r2SCAN meta-GGA gives Al₄InNSb₄ (I-4) (at a pressure of 1 GPa) a volume of 24 Å³ per atom.
r2SCAN meta-GGA gives PtRu₉ (P-6m2) a volume of 14 Å³ per atom.
r2SCAN meta-GGA predicts that CuVO3 (Im-3) (+0.8% biaxial strain in the (111) plane) has a volume of 9 Å³ per atom.
rev-vdW-DF2 predicts that Y₂CBrCl (P1) has a volume of 23 Å³ per atom.
r2SCAN meta-GGA predicts that YbRu2O4 (P2/m) has a volume of 12 Å³ per atom.
PET-OMat-S (machine-learned potential) gives Cu2CoSnSe4 (I-42m) a volume of 23 Å³ per atom. Experimentally, it has a volume of 22.72 Å³/atom (diffraction).
PET-OMAD-S (machine-learned potential) gives Ni₄La₂Sb₂CN (C2/m) (uniaxially strained by -1.5% along [010]) a volume of 16 Å³ per atom.
rev-vdW-DF2 predicts that ordered W₀.₅Mo₀.₅Se₀.₇₅Te₁.₂₅ (P3m1) (biaxial ε∥ = -4.5%, (0001) plane) has a volume of 22 Å³ per atom.
HSE06 hybrid DFT gives Ag₂SbGaTe₄ (C2) a volume of 34 Å³ per atom.
DFT (PBEsol) gives Co₆NbV (P-6m2) a volume of 11 Å³ per atom.
MACE-MPA-0 (machine-learned potential) gives Al₃Fe₂Mn (Cmmm) (at a pressure of 2 GPa) a volume of 12 Å³ per atom.
DFT (PBEsol) gives AlAuZr₂ (I4/mmm) a volume of 19 Å³ per atom.
DFT (PBEsol) predicts that alpha-ReCsO₄ (at a pressure of 6 GPa) has a volume of 18 Å³ per atom.
DFT (PBEsol) gives SnIr (Pm-3m) a volume of 17 Å³ per atom. In the lab, SnIr (P63/mmc) shows a volume of 19.05 Å³/atom (diffraction).
DFT (PBEsol) predicts that Cs2PuO2Br4 (C2/m) has a volume of 32 Å³ per atom.
r2SCAN meta-GGA predicts that ordered Sn₀.₃Ge₀.₄Si₀.₃ (Imm2) (biaxial ε∥ = -0.75%, (001) plane) has a volume of 25 Å³ per atom.
r²SCAN+rVV10 predicts that γ-PdCl₂ (P2₁/c) has a volume of 22 Å³ per atom. Experiment gives PdCl2 (Pnnm) a volume of 23.33 Å³/atom (diffraction).
PET-OMAD-S (machine-learned potential) gives CaGeAs₂ (I-42d) (at a pressure of 0.5 GPa) a volume of 25 Å³ per atom.
r2SCAN meta-GGA gives Cu₃Zr₅ (P4/mmm) (biaxial ε∥ = +1.5%, (001) plane) a volume of 19 Å³ per atom.
DFT (PBEsol) gives Ba2BiTaO6 (R-3) a volume of 16 Å³ per atom.
HSE06 hybrid DFT gives ordered Cd₀.₇₅Hg₀.₂₅Se₀.₂₅S₀.₇₅ (Amm2) a volume of 27 Å³ per atom.
r2SCAN meta-GGA predicts that Mo₂Ta (Fd-3m) has a volume of 17 Å³ per atom.
DFT (PBEsol) predicts that ZnRh₄Zr₂Sc (R-3m) has a volume of 16 Å³ per atom.
DFT-LDA gives CuRu₂Co (P4/mmm) a volume of 12 Å³ per atom.
r²SCAN+rVV10 gives C₇H₁₀Se₅ (P1) a volume of 13 Å³ per atom.
SevenNet-0 (machine-learned potential) gives Bi₅Ir₂O₁₂ (C2/m) a volume of 15 Å³ per atom.
DFT (PBEsol) predicts that ordered In₀.₂₅Al₀.₇₅P₀.₂₅As₀.₇₅ (Pmm2) has a volume of 23 Å³ per atom.
HSE06 hybrid DFT gives CoTi₂Si₂ (P4/mbm) a volume of 13 Å³ per atom.
DFT (PBEsol) predicts that CdPb₄S₅ (Immm) has a volume of 25 Å³ per atom.
HSE06 hybrid DFT gives Ag₂MgGeSe₄ (Fmm2) a volume of 26 Å³ per atom.
r2SCAN meta-GGA predicts that Mg2SiO4 (P-3m1) has a volume of 10 Å³ per atom. As measured, Mg2SiO4 (Pnma) has a volume of 10.34 Å³/atom (diffraction).
SevenNet-0 (machine-learned potential) gives Al₃NiW₂ (R-3m) a volume of 14 Å³ per atom.